First-principles data

DD-PBE0 run on Ca1 P2 Zn2 [P-3m1], +1.5% uniaxial deformation along [11-20] finished: calculated band gap = 1.19 eV
HSE06 hybrid DFT run on Gd2Ni2Si5Ge [Amm2] finished: calculated band gap = 0.00 eV
HSE06 hybrid DFT run on GaSb3Se4Te2 [R3m] (remark: doubtful) finished: calculated band gap = 0.21 eV
PBE0 run on O5 S1 W2 [P4mm], +0.5% isotropic strain within the (110) plane finished: calculated band gap = 2.34 eV
HSE06 hybrid DFT run on Co3 Fe2 Mn1 [P4/mmm], +1.2% isotropic strain within the (110) plane finished: calculated band gap = 0.00 eV
HSE06 hybrid DFT run on YGaCO [R-3m], -3% uniaxial strain along [1-100] finished: calculated band gap = 1.33 eV
HSE06 hybrid DFT run on Al1 Ga1 O8 Sb2 [P2], +1% isotropic strain within the (001) plane finished: calculated band gap = 3.60 eV
r2SCAN meta-GGA run on Cd3 Cl2 Te2 [I213], using the Hg3Te2Cl2 cell parameters finished: calculated band gap = 2.06 eV
HSE03 run on Co2 Ge2 Zr1 [I4/mmm], +1.6% isotropic strain within the (110) plane finished: calculated band gap = 0.00 eV
mTASK run on In3Ga2AlSb6 [Pmm2] finished: calculated band gap = 0.71 eV
r²SCAN+rVV10 run on germanium(II) iodide [P3m1] finished: calculated band gap = 2.19 eV [lab value: GeI2 (P-3m1): band gap 2.59 eV (optical measurement)]
DFT-LDA run on Rb3WO3F3 [R3] finished: calculated band gap = 4.48 eV
optB88-vdW run on B2 RhAl [Pm-3m] finished: calculated band gap = 0.00 eV
HISS run on sodium tetrathiotantalate [I-42m] finished: calculated band gap = 4.23 eV
HSE06 hybrid DFT run on Cu3 S4 Zr1 [I-42m] finished: calculated band gap = 0.00 eV
HISS run on Cu [Fm-3m], -1% uniaxial strain along [001] finished: calculated band gap = 0.00 eV [lab value: unstrained Cu (Fm-3m): band gap 0 eV (a metal, no gap)]